HSE06 hybrid DFT predicts that Ca2Ga2O5 (Ima2, no. 46) has a calculated band gap Eg of 4.03 eV. In the lab, WSeS (P3m1) shows an optical gap of 1.89 eV (film, 1 layer, 4 K, reflectance contrast and photoluminescence). HSE06 hybrid DFT gives WSeS (P-6m2) a calculated band gap Eg of 1.18 eV. HSE06 hybrid DFT predicts that PoO2 (Pa-3, no. 205) has a calculated band gap Eg of 2.83 eV. HSE06 hybrid DFT predicts that PdPtS2 (P42/m, no. 84) has a calculated band gap Eg of 0.91 eV. DD-RSH-CAM with spin-orbit coupling gives Cs3SbF6 (R3) a calculated band gap Eg of 8.38 eV. HSEsol gives In2AlAsP3H3 (Cmc21, no. 36) a calculated band gap Eg of 2.19 eV. r2SCAN meta-GGA gives SrPd3Sb5 (P6/mmm, no. 191) (nonmagnetic calculation) a calculated band gap Eg of 0.00 eV. HSE06 hybrid DFT predicts that Sr3Nb3Mo4S14F3 (P-6) has a calculated band gap Eg of 1.55 eV. HSE06 hybrid DFT gives Pt2SnO6 (P2/m, no. 10) a calculated band gap Eg of 3.25 eV. HSE06+D3 predicts that Mg(OH)Br (P3m1, no. 156) has a calculated band gap Eg of 4.10 eV. HSE06 hybrid DFT predicts that BePd2S3 (I-4m2, no. 119) has a calculated band gap Eg of 1.76 eV. HSE06+D3 gives Zn2MnO3 (Cmc21, no. 36) a calculated band gap Eg of 1.99 eV. G0W0 with spin-orbit coupling predicts that W2SiSe2S4 (P-3m1, no. 164) has a calculated band gap Eg of 1.37 eV. HSE06 hybrid DFT predicts that CdInGaSnP4 (I-4, no. 82) has a calculated band gap Eg of 1.52 eV. Experiment gives NbReS4 (alloy, P-6m2) an optical gap of 1.03 eV (1 layer, FTIR absorption onset). HSE06+D3 predicts that NbReS4 (Pmma, no. 51) has a calculated band gap Eg of 0.83 eV. r2SCAN meta-GGA gives AuSn3 (Im-3, no. 204) a calculated band gap Eg of 0.00 eV. HSEsol predicts that LiAl(CN2)2 (Pbcn, no. 60) has a calculated band gap Eg of 4.82 eV. HSE06 hybrid DFT predicts that Hf3ZrO8 (P-1) has a calculated band gap Eg of 5.69 eV. When InSe (R3m) is measured, the band gap is 1.35 eV (layered bulk crystal, polytype not specified, optical transmission). DD-RSH-CAM with spin-orbit coupling gives γ-InSe a calculated band gap Eg of 1.44 eV. DFT (PBEsol) predicts that Ir5SiB2 (I4/mcm, no. 140) has a calculated band gap Eg of 0.00 eV. HSE06 hybrid DFT gives AlSiSe3 (P-31m) a calculated band gap Eg of 2.52 eV. HSE06 hybrid DFT gives CaHgO2 (R-3m, no. 166) a calculated band gap Eg of 3.81 eV. HSE06 hybrid DFT predicts that Y2Sn3Te6 (C2/m, no. 12) has a calculated band gap Eg of 0.74 eV. r2SCAN meta-GGA predicts that 1T-CrTe2 has a calculated band gap Eg of 0.00 eV. r²SCAN+rVV10 gives ZnGa12As2Te13 (Cm, no. 8) a calculated band gap Eg of 0.65 eV. HSE06 hybrid DFT gives Sn18Ge5 (I-43m) a calculated band gap Eg of 0.40 eV. HSE06 hybrid DFT gives CaGeO3 (R-3, no. 148) a calculated band gap Eg of 5.78 eV. DD-RSH-CAM with spin-orbit coupling predicts that hexagonal YGaO3 (P63cm, no. 185) has a calculated band gap Eg of 6.07 eV. DD-r²SCANH with spin-orbit coupling predicts that K2NaSbSeS3 (Cm) has a calculated band gap Eg of 3.86 eV. As measured, InN (wurtzite, P63mc) has a band gap of 0.69 eV (298 K). HSE06 hybrid DFT predicts that rock-salt InN has a calculated band gap Eg of 0.96 eV. HSE06 hybrid DFT gives GaAlSiO4 (R3c, no. 161) a calculated band gap Eg of 4.46 eV. r²SCAN+rVV10 gives NaInGeSe4 (I-4, no. 82) a calculated band gap Eg of 2.21 eV.